How well do first-principles methods describe Ruddlesden–Popper Sr3Fe2O5F2?

Lattice constant c. Calculations give 21.62 Å with PBE+U. In the lab it is 21.383 Å (powder XRD).

Lattice constant a. Calculations give 3.931 Å with PBE+U. Experiment gives 3.908 Å (powder XRD).